Compound  Space group  Functional  Result  lab value
Sc6RhTe2  No. 189  r2SCAN  3d orbital population per Sc atom (occupied states) 1.9; occupied Sc 3d band center relative to the Fermi level -1.58 eV; 4d orbital population per Rh atom (occupied states) 8.4; occupied Rh 4d band center relative to the Fermi level -3.01 eV; 5s orbital population per Te atom (occupied states) 1.7; occupied Te 5s band center relative to the Fermi level -12.79 eV  -
MgMn6Nb4O18  P3  r2SCAN+U  average Bader volume per Mg atom 4.6 Å^3; average Bader volume per Mn atom 9.4 Å^3; average Bader volume per Nb atom 9.4 Å^3; average Bader volume per O atom 13.5 Å^3  -
C14H10O2N2Br2  No. 2  r2SCAN+rVV10 shifted to the HSE06 gap  n(0) 1.99; clamped-ion dielectric permittivity ε(∞) 3.97; refractive index at 589 nm 2.19; long-wavelength birefringence 0.864; refractive-index anisotropy at 589 nm 1.229; optical absorption edge at 1 μm⁻¹ (direct transitions only) 2.79 eV  -
NiH3IO6·6H2O  No. 7  r2SCAN+rVV10  Ni-projected spin moment magnitude from a calculation with spin-orbit coupling 1.70 μ_B; total ms (with SOC) 2.00 μB per formula unit  -
SrZn3  No. 62  r2SCAN  theoretical energy gap 0.00 eV  -
Ba2HTeO6  No. 1  r2SCAN shifted to the HSE06 gap  n(0) 1.86; clamped-ion dielectric permittivity ε(∞) 3.47; refractive index at 589 nm 1.94; long-wavelength birefringence 0.227; refractive-index anisotropy at 589 nm 0.326; optical absorption edge at 1 μm⁻¹ (direct transitions only) 2.53 eV  -
C7H7LiO4  No. 14  r2SCAN+rVV10  energy above the ground-state hull 133 meV/atom; cohesive energy per atom 5.03 eV/atom; density 1.50 g cm⁻³  -
FeRuAl2  No. 10  r2SCAN  B0 162 GPa  -
Ba6IrPtAg2  No. 146  r2SCAN  volume per atom 41.9 Å³ per atom  -
AgCuPd2F8  No. 12  r2SCAN+U  dNN(Cu–F) 1.90 angstrom; dNN(Pd–F) 1.96 angstrom; dNN(Ag–F) 2.21 angstrom  -
Ca2RhPt3Ge4  No. 115  r2SCAN  Im ε_inter at ħω = 0.5 eV 52; Im ε_inter at ħω = 0.75 eV 51; Im ε_inter at ħω = 1 eV 41; Im ε_inter at ħω = 1.25 eV 31; Im ε_inter at ħω = 1.5 eV 28; Im ε_inter at ħω = 2 eV 17  -
Zr2Pd2InBi  No. 122  HSE06  theoretical lowest direct bandgap 0.58 eV; theoretical band gap in the presence of spin-orbit coupling 0.54 eV; theoretical minimum direct band gap with spin-orbit coupling 0.54 eV  -
BaCd2AsP  No. 156  r2SCAN+rVV10 shifted to the HSE06 gap  ordinary refractive index at 589 nm 3.92; c-axis refractive index at 589 nm 3.85  -
Fr2AuO2  No. 139  r2SCAN+rVV10  free-carrier plasma frequency 0.80 eV; square root of the mean-square Fermi velocity 1.36 ×10⁵ m/s; resistivity–mean free path product (ρλ) 108 ×10⁻¹⁶ Ω m²; lowest plasma frequency ωp 0.22 eV; maximum plasma energy ħω_p 0.97 eV; resistivity scaling figure of merit ρλ for the best axis 74.3 ×10⁻¹⁶ Ω m²  -
Cs2CO3  P63/mmc  r2SCAN  volume per atom 21.5 Å³ per atom  Cs2CO3 (P21/c): volume 21.21 Å³/atom (diffraction)
Zr3NiIr2Zn2Ga  No. 38  r2SCAN  Im ε_inter at ħω = 0.5 eV 125; Im ε_inter at ħω = 0.75 eV 56; Im ε_inter at ħω = 1 eV 29; Im ε_inter at ħω = 1.25 eV 20; Im ε_inter at ħω = 1.5 eV 22; Im ε_inter at ħω = 2 eV 23  -